| Formula | Symmetry | Case | Method | Result | experiment |
|---|---|---|---|---|---|
| calcium ferrite-type CaAl2O4 | Pnma | +3% biaxial strain in the (001) plane | HSE06+BSE | refractive index at 589 nm with excitons 1.898 | unstrained CaAl2O4 (P21/c): refractive index = 1.643 (at 589 nm, single value) |
| WNb3Ta4 | P4/mmm | - | GGA-PBEsol | energy of formation -0.02 eV/atom | - |
| ZnS | P63mc | - | Stillinger-Weber (force field) | volume 19.8 Å³/atom | volume = 19.78 Å³/atom (16-layer polytype, diffraction) |
| KAs4N3O6 | P6/mmm | - | rev-vdW-DF2 | onset of strong absorption (10 per μm) 3.729 eV; reflectance at 589 nm 13.23 %; refractive index at 589 nm 2.144; extinction coefficient at 589 nm 0.000; refractive index at 193 nm 1.897; extinction coefficient at 193 nm 1.504 | - |